Sn3Ge3N8 (space group R-3m) was studied in HSE06+D3(BJ), where its theoretical electronic band gap equals 1.76 eV.

NaCl-type TlI was studied in HSE06, where its theoretical electronic band gap equals 2.65 eV. Experiment gives TlI (Cmcm) a band gap of 2.87 eV (single crystal, 2 K, polarised reflectance).